Formula; Space group; System; Functional; Remark; Result; measured
PtIn2; Fm-3m; (111) surface, 7.5 Å film; GGA-PBE; doubtful: the k-mesh, or the interpolation on it, may be too coarse; density of states within about 0.2 eV of the Fermi level 0.519 states/eV per atom; -
LaMn2Si2; I4/mmm, No. 139; -; GGA-PBE; -; formation energy -0.55 eV/atom; -
InAlPSb; P3m1, No. 156; Mg(In) defect, with 25% magnesium; PBE+D3(BJ); -; density of states within about 0.4 eV of the Fermi level 0.149 states/eV per atom; -
InGaSeTe; R3m; Hg substituting for In, under -2.4% of biaxial strain in the (0001) plane (on the ordered crystal's own axes), 25% Hg; PBE+D3; -; "theoretical widest gap near the Fermi level 0.582 eV; theoretical gap between filled and empty levels 0.000 eV"; -
rock-salt HfN; Fm-3m; (001) surface, 9.1 Å film; r2SCAN+SOC; -; work function 2.19 eV; HfN (Fm-3m): work function 3.7 eV
Hf4NbN5; R-3m, No. 166; Ta(Hf) defect (site 1 of 2), with 8.33% tantalum; r²SCAN; -; "lattice constant a 3.177 Å; lattice constant c 38.77 Å; mean distance from the doped site to its 6 nearest neighbours 2.277 Å; change in volume per atom -0.455 %"; -
SnMoO5; P2_1/m, No. 11; atomically thin sheet, 2 monolayers; rev-vdW-DF2; -; electron affinity 6.11 eV; -
Mg5ZnS6; Cmmm, No. 65; -; rSCAN; -; "theoretical widest gap near the Fermi level 1.884 eV; theoretical gap between filled and empty levels 1.884 eV"; -
Ta2NbWMo2; Cmm2, No. 35; Hf(Nb) defect, 1 of 4 replaced; r2SCAN+D3(BJ)-ATM; -; density of states within about 0.4 eV of the Fermi level 0.730 states/eV per atom; -
Cd2SSe(11-20); P3m1, No. 156; 4.2 Å thick; HSE06@PBE; -; theoretical band gap 3.11 eV; -
SbI3Cl3F5; P1, No. 1; -; PBEsol+D3; doubtful; hole mass (harmonic mean over directions) 5.342 m_e; -
Ti4CrFe2Ni; R3m, No. 160; -; r2SCAN+rVV10; doubtful: it includes the strain energy of another functional's geometry; formation energy -0.16 eV/atom; -
HfZr2N4; I-42d, No. 122; -; GGA-PBEsol; -; "highest zone-centre vibration of the computed cell 775.2 cm⁻¹; energy of mixing from Hf3N4 and Zr3N4 in the I-43d structure 0.129 meV/atom"; -
VF4; -; O(F) defect (1-fold site) in a sheet, with 12.5% oxygen; PBE+U; doubtful; theoretical widest gap near the Fermi level 2.516 eV; -
rock-salt ZnO(001); -; 8.5 Å thick; GGA-PBE; -; ionization potential 5.24 eV; ZnO (P63mc): ionisation energy 7.3 eV (n-type, photoelectric emission)
Zn2PbGeO4; -; atomically thin sheet; GGA-PBE; doubtful; ionization potential 4.28 eV; -
TiMo; Cmmm; (100) surface, 6.4 Å film; EAM (force field); -; surface energy 2.02 J/m2; -
PbSnSSe; R3m; (11-20) surface, 4.3 Å film; GGA-PBE; -; "mean distance to the nearest neighbour 2.695 Å; distance between the film's outermost nuclei 2.083 Å; shortest distance between two atoms 2.625 Å"; -
alpha-WB; -; Ta(W) defect, with 25% tantalum; revPBE; -; density of states within about 0.4 eV of the Fermi level 0.290 states/eV per atom; -
Al4BSb5; Imm2; -; GGA-PBEsol; -; lowest optical phonon at the zone centre (negative if imaginary) 49.36 cm⁻¹; -
SnSi2Ge3(11-20); P3m1, No. 156; slab thickness 8.1 Å, H-passivated; GGA-PBEsol; -; "distance between the film's outermost nuclei other than H 6.343 Å; shortest distance between two atoms other than H 2.345 Å"; -
stannite-type Cu2ZnGeS4; -; -; GGA-PBEsol; -; hole mass (harmonic mean over directions) 0.247 m_e; -
Be3PBi; Pmm2; -; GGA-PBEsol; -; volume 16.2 Å³/atom; -
Mg2SiGeAs4; I-4, No. 82; -; GGA-PBEsol; doubtful; "mean electronic relative permittivity 11.28; long-wavelength refractive index (mean over directions) 3.359"; -
InAlO3; R32, No. 155; Al(In)^0 defect, 40-atom host supercell, chemical potentials taken from the elemental phases; PBEsol+D3(BJ); doubtful: it includes the strain energy of another functional's geometry; formation energy -3.74 eV; -
orthorhombic MgGeN2(100); Pna2_1, No. 33; 11.0 Å thick; PBE+D3; -; electron affinity 3.42 eV; -
Al3PAs2; P3m1; (11-20) surface, 9.9 Å film; r2SCAN+D3(BJ); -; ionization potential 5.71 eV; -
InGaSe2; R3m; Co substituting for In, 1 in 7; PBE+D3(BJ); -; "lattice constant a 3.885 Å; lattice constant c 23.98 Å; mean distance from the doped site to its 4 nearest neighbours 2.340 Å; change in volume per atom -2.028 %"; -
Bi2Te3; R-3m, No. 166; atomically thin sheet, 2 monolayers; PBEsol+D3(BJ); -; theoretical band gap 0.58 eV; Bi2Te3 (rhombohedral tetradymite, R-3m): band gap 0.14 eV (film, 10 layers, 300 K, ARPES)
CdZnSiO4; I2_12_12_1, No. 24; Sb(Si) defect, 1 of 4 replaced; GGA-PBEsol; -; "theoretical widest gap near the Fermi level 1.204 eV; theoretical gap between filled and empty levels 0.000 eV"; -
HAlO2; Cmc21; sheet, 2 layers; PBE+D3(BJ); -; "height between the outermost atoms 11.28 Å; mean spacing of the layers 5.964 Å"; -
Cs2SnBr2I4; I4/mmm, No. 139; Cl(Br) defect, 1 of 8 replaced; GGA-PBE; -; theoretical gap between filled and empty levels 0.441 eV; -